optB88-vdW gives the (100) surface of Ga3As2Sb [Imm2] (slab thickness = 8.2 Å) an EA of 3.9 eV.
DFT-PBEsol gives epsilon-HfH2 [I4/mmm] a volume of 8 Å³/atom. When it is measured, the volume is 8.77 Å³/atom (diffraction).
DFT (LDA) predicts that Sb2STe2 [C2/m] (remark: doubtful: it includes the strain energy of another functional's geometry) has a ΔE_f of -0.2 eV/atom.
rev-vdW-DF2 gives the (11-20) surface of TaWMo [P3m1] (slab thickness = 11.3 Å) a workfunction of 5.0 eV.
DFT-PBEsol predicts that a P dopant on a Se site (P_Se) (4-fold site) in a sheet of ZrSe3 (1 in every 24 substituted) has a calculated ε(lowest unoccupied) − ε(highest occupied) of 0.000 eV.
DFT-PBE gives a sheet of PtSe2 a highest Γ-point phonon frequency of the simulation cell of 225.8 1/cm.
DFT-PBEsol predicts that the (100) surface of LaSbTe [P4/nmm] (6.6 Å film) has a workfunction of 4.2 eV.
PBE+D3(BJ) predicts that ordered In0.5Ga0.5Se [R3m] has a volume of 27 Å³/atom.
DFT (LDA) predicts that InS [P63/mmc] has a calculated band gap of 0.6 eV. Experimentally, InS (Pnnm) has a band gap of 1.9 eV (single crystal, 300 K, optical measurements).
DFT-PBE predicts that the (100) surface of LaCu2Ge2 [I4/mmm] (8.4 Å film) has a D(E) averaged from about 0.2 eV below to about 0.2 eV above E_F of 0.510 states/eV per atom.
DFT-PBEsol gives PtPdSe2S2 [P21/c] a VRH shear modulus G of 20.72 GPa, an E_Hill of 52.98 GPa, a Voigt-Reuss-Hill Poisson ratio ν_VRH of 0.279, a longitudinal sound speed in the polycrystalline material of 3.114 km s⁻¹ and a polycrystalline shear wave velocity of 1.725 km s⁻¹.
DFT (r2SCAN) gives an As dopant on a S site (As_S) (next to 1 Cd and 3 Hg) in ordered Cd0.5Hg0.5S [R3m] (1 in every 14 substituted) a unit-cell parameter a of 4.182 Å, a c of 20.56 Å, a mean distance between the dopant and its 4 nearest neighbours of 2.562 Å and a relative change in mean atomic volume of 0.595 %.